First-principles data

With r²SCAN, we obtain for zinc monoxide in F-43m, no. 216 (uniaxially strained by -2.4% along [110]) (remark: without LO-TO splitting) a top optical phonon of 407 cm-1. When ZnO (P63mc) is measured, the highest zone-centre phonon is 552 cm⁻¹ (the silent B1 mode, at 10 K, by inelastic neutron scattering, on a single crystal).
With r²SCAN, we obtain for wurtzite cadmium(II) selenide in P6_3mc, no. 186 (-0.5% biaxial strain parallel to (11-20)) an energy relative to the unstrained cell of 0.384 meV/atom and a mean in-plane stress, positive in tension of -0.334 GPa.
Calculations on MgBi2F8 in C2/m, no. 12 with HSE yield a density of 6.155 g/cm³, a mean distance to the nearest neighbour of 2.056 Å, a lattice constant a of 9.828 Å, a lattice constant b of 7.257 Å, a lattice constant c of 4.805 Å and a β of the conventional cell of 110.7 °.
With r2SCAN+D3(BJ), we obtain for ordered Al0.75Ga0.25P0.5As0.5 in Amm2, no. 38 (uniaxially strained by -1.6% along [100]) a calculated smallest direct gap of 1.703 eV.
Calculations on Y2RhSi in Amm2 with GGA-PBEsol (remark: without LO-TO splitting) yield a top optical phonon of 314 cm-1.
Calculations on chalcopyrite silver selenogallate in I-42d, no. 122 (P = 6 GPa) with HSE yield a lattice constant a of 5.892 Å, a lattice constant c of 10.60 Å, a density of 6.058 g/cm³, a mean distance to the nearest neighbour of 2.420 Å, a shortest distance from Ag to its first shell of neighbours of 2.577 Å and a longest distance from Ag to its first shell of neighbours of 2.577 Å. In the lab, AgGaSe2 (I-42d) at ambient pressure shows a = 5.99 Å (298 K). In the lab, AgGaSe2 (chalcopyrite, I-42d) at ambient pressure shows a density of 5.84 g/cm³ (X-ray).
With mBEEF, we obtain for Mo3Cu in Cmmm, no. 65 (with the lattice vectors of V3Cu) a density of states within about 0.2 eV of the Fermi level of 0.499 states/eV per atom and a mean Fermi velocity of 7.416 10⁵ m/s.
Calculations on WNi8 in I4/mmm, no. 139 with PBEsol+DMFT yield a largest lasting moment of a d shell in the paramagnet of 0.151 μB, a largest instantaneous moment of a d shell of 1.036 μB and a mass enhancement of the quasiparticles of 1.640.